Calculations on HgAs2O3 in P6/mmm with DFT-HSE06 yield a computed direct band gap of 1.64 eV.

With r2SCAN+rVV10, we obtain for FeBr3 in R-3, #148 an atomic volume of 27.1 Å^3/atom.

With r2SCAN+rVV10, we obtain for the (010) surface of HfBeBi in Cmcm an E_vac − E_F of 4.23 eV.

Calculations on SnS:Tl ([Tl] = 10^20.4 cm⁻³, growth temperature 700 °C, anion share 1) with VASP (PBEsol with hybrid band edges) yield a log10 of the free hole concentration p in cm⁻³ of 20.40 and a log₁₀ of the charge carried by compensating defects in e per cm³ of 16.84.

Calculations on Cl-exposed Ge(001) with incorporated P at Δμ_Cl = −0.05 eV with DFT-r2SCAN yield a clearing threshold in Δμ of -0.842 eV, a separation from the nearest phase boundary of 0.76 eV and a seg. energy of -0.678 eV.

With our DFT code (PBEsol), we obtain for GaAs: GaAs with 1 As, 1 Zn and 1 H added, and 2 Ga removed, in charge state −2, structure 855c45 an energy relative to the starting structure of -3.25 eV.

With r2SCAN+rVV10, we obtain for a (001)-oriented Pd5Hf3K surface in P4/nmm, #129 a γ_surf of 0.27 J m-2.

Calculations on a (211)-oriented AlZrAu2 surface in Fm-3m, #225 with DFT-r2SCAN yield a γ_surf of 1.30 J m-2.

Calculations on PdK2O2 in Immm, #71 with r2SCAN+rVV10 yield a net magnetization of 0.00 μ_B/atom.

Calculations on PbZrCo2 in Fm-3m, #225 with DFT-r2SCAN yield a calculated density of 10.80 g cm⁻³, an E_hull (compound itself excluded from the hull) of 104 meV/atom, a cohesive energy of 4.59 eV atom⁻¹ and an electronic DOS g(E_F) of 0.20 per eV per atom.

With HSE (25% exact exchange in Si, 33% in Ge) defect energies with mass action, we obtain for boron-doped silicon with a dopant concentration of 10^19.1 cm⁻³, grown at 1150 °C under a hydrogen partial pressure of 10^−2.5 bar and subsequently annealed at 400 °C a log10 of the free hole concentration p in cm⁻³ of 19.10, a solid solubility as log10(atoms/cm³) of 19.59 and a chemical-potential supersaturation of -0.207 eV.

Calculations on Au/Pd(111) with our DFT code (PBE) yield a d-band center of -3.36 eV, a lowest exchange energy E_ex with the second layer of 0.19 eV, an offset of OH above the linear scaling relation of 0.16 eV and an oxygen reduction reaction (ORR) overpotential of 0.852 V.

With DFT-r2SCAN, we obtain for a (101)-oriented IrTiGe surface in Pnma, #62 an E_vac − E_F of 4.25 eV.

Calculations on LuOs2BeC in Cmcm with DFT-r2SCAN yield a formation energy from the elements of -0.39 eV atom⁻¹.

Calculations on Re2Ce in Fd-3m, #227 with DFT-PBE yield a calculated density of 14.81 g cm⁻³, an E_hull (compound itself excluded from the hull) of 44 meV/atom, a cohesive energy of 6.71 eV atom⁻¹ and an electronic DOS g(E_F) of 2.25 per eV per atom.

With r2SCAN+rVV10, we obtain for BiCa2I in R-3m, #166 a net magnetization of 0.00 μ_B/atom.

Calculations on a (001)-oriented Rh2SrP2 surface in I4/mmm, #139 with DFT-r2SCAN yield an E_vac − E_F of 1.64 eV.

With DFT-PBE, we obtain for AgBaGe in P63/mmc, #194 a computed electronic band gap of 0.00 eV.

Calculations on TiNF in R-3m, #166 with r2SCAN+D4 yield an atomic volume of 13.3 Å^3/atom.

With r2SCAN+rVV10, we obtain for KMgCl3 in Pnma an atomic volume of 24.8 Å^3/atom.

With r2SCAN-D4, we obtain for Zn2(acetylenedicarboxylate)₂(dabco) a host–guest binding energy for CF4 of 22.0 kJ/mol, a host–guest binding energy for NF3 of 18.9 kJ/mol, a largest pore cavity diameter d_LCD of 6.78 Å and a PLD of 5.8 Å.

Calculations on PdBi2 in I4/mmm (compare: structure) with DFT (LDA) yield a computed LDA band gap of 0.00 eV. Experiment gives it a band gap of 0 eV (a metal, no gap).

Calculations on a (102)-oriented CuDyAs2 surface in P4/nmm, #129 with RPBE yield an adsorption energy of atomic hydrogen at the GGA-RPBE level of -0.13 eV, a *CH3 adsorption energy ΔE from RPBE of 0.65 eV and a RPBE ΔΔE_ads (H − CH3) of -0.77 eV.

Calculations on SrAlH4Cl in P3m1 with DFT-r2SCAN yield a formation energy from the elements of -0.82 eV atom⁻¹.